At the DFT (PBE) level, Pb2ZrTiO6 (P4mm) (-4.5% biaxial (001) strain at constant perpendicular cell length) shows a calculated bandgap of 2.29 eV.
According to DFT (PBEsol), alpha-Cd3TeO6 (+1% (001) biaxial strain) has a calculated bandgap of 0.50 eV.
According to HSEsol, InBSbAs (Pmm2) has a calculated bandgap of 0.00 eV.
At the HSE03 level, wurtzite InP (P6_3mc) shows a calculated bandgap of 1.15 eV. As measured, InP (P63mc) has a band gap of 1.42 eV (nanostructure, 300 K, photoluminescence).
According to PBE0, WMoS2Se2 (Pm) (uniaxial strain ε = +3% along [100]) has a calculated bandgap of 1.92 eV. Experimentally, WMoS2Se2 (alloy, P63/mmc) has an optical gap of 1.74 eV (nanostructure, UV-Vis absorbance).
At the DFT-LDA level, HfZr2O6 (Immm) (under 16 GPa pressure) shows a calculated bandgap of 3.46 eV.
According to DFT-LDA, InSn3 (Fm-3m) (uniaxial strain ε = +0.8% along [111]) has a calculated bandgap of 0.00 eV.
At the DFT-LDA level, ordered Hf0.5Ti0.5O2 (I4_1md) (+2.25% biaxial (001) strain at constant perpendicular cell length) shows a calculated bandgap of 2.33 eV. In the lab, Hf0.5Ti0.5O2 (orthorhombic, Pbcn) shows an optical gap of 3.42 eV (film, annealed, indirect allowed transition, XPS Hf:Ti 0.38:0.62, optical absorption).